DFT results

Formula, Symmetry, Case, Functional, Remark, Result, experiment
AlSn4, -, "(001) film, about 13 Å thick, with Pb for the outermost Sn", DFT (PBEsol), -, N(E) within ~0.2 eV of EF 0.454 states/eV per atom, -
(110)-oriented cubic SnPdAuAg surface, "F-43m, cubic", 4.6 Å thick, r2SCAN+rVV10, "doubtful: the cells may differ in a second way, such as a distortion that only some of them made, so their differences needn't come from the stated change", surface energy per unit area 1.03 J m-2, -
monoclinic ordered GaP0.25As0.625Sb0.125, "Pm, monoclinic", -, hybrid DFT (HSE06), -, calculated largest energy gap near the Fermi level 0.873 eV; calculated energy of the lowest unoccupied state relative to the highest occupied state 0.873 eV, -
(111)-oriented L12-ordered Cu3Ag surface, -, 8.6 Å thick, hybrid DFT (HSE06), -, vacuum work function 4.50 eV, -
tetragonal PbZrO4, "I41md, tetragonal", -, DFT (PBEsol), -, wavenumber of the lowest-lying optical phonon at the Brillouin zone centre (negative if imaginary) 42.52 cm-1, -
(101)-oriented tetragonal InPt2Sc3 surface, "P4/mmm, tetragonal", 9.4 Å thick, vdW-DF2, -, N(E) within ~0.2 eV of EF 0.774 states/eV per atom, -
(010)-oriented monoclinic IrSbP surface, "P21/c, monoclinic", 6.2 Å thick, hybrid DFT (HSE06), -, calculated lowest direct bandgap 0.990 eV, -
monoclinic VNbO5, "C2, monoclinic", "neutral vanadium-on-Nb antisite, relative to the pure elements, supercell of 28 atoms", DFT (PBEsol), doubtful, defect formation enthalpy ΔHf 2.07 eV, -
KMnSbI6, P312, "(11-20) surface, 11.3 Å film", DFT (r2SCAN), -, electron affinity 4.09 eV, -
MgCuAs, -, "(11-20) film, about 8 Å thick (on the ordered crystal's own axes), with Hg for the outermost Mg", DFT (PBEsol), -, mean nearest-neighbour (NN) spacing 2.476 Å; thickness between the outermost atoms 7.052 Å; separation between a replacement atom and the closest atom in the rest of the thin film 2.684 Å, -
SrCd2, Imma, -, DFT (r2SCAN), -, V/N 29.0 Å3/atom, volume 28.46 Å³/atom (diffraction)
lacunar spinel GaTi4S8, -, -, AM05, -, N(E) within ~0.4 eV of EF 0.638 states/eV per atom, -
tetragonal WIrO4, "I41md, tetragonal", -, OFR2, doubtful: it includes the strain energy of another functional's geometry, mixing energy relative to IrO2 and WO2 in the P42/mnm structure 14.16 meV atom⁻¹, -
monoclinic SnAu4Mg2, "C2/m, monoclinic", -, DFT (r2SCAN), -, N(E) within ~0.4 eV of EF 0.283 states/eV per atom, -
In3ZrHf2, -, "slab model of the (010) surface, thickness ≈ 13 Å, indexed as {110} in the underlying tetragonal cell, Cd substituted for the outermost In", HSEsol+SOC, -, N(E) within ~0.2 eV of EF 0.690 states/eV per atom, -
ZnLiCl3, -, "neutral Cl monovacancy (4-fold site) in a sheet, 40 atoms per supercell", hybrid DFT (HSE06), -, calculated largest energy gap near the Fermi level 3.231 eV; calculated energy of the lowest unoccupied state relative to the highest occupied state 1.850 eV; total spin moment per cell 1 μ_B; highest spin moment of any atom 0.225 μ_B, -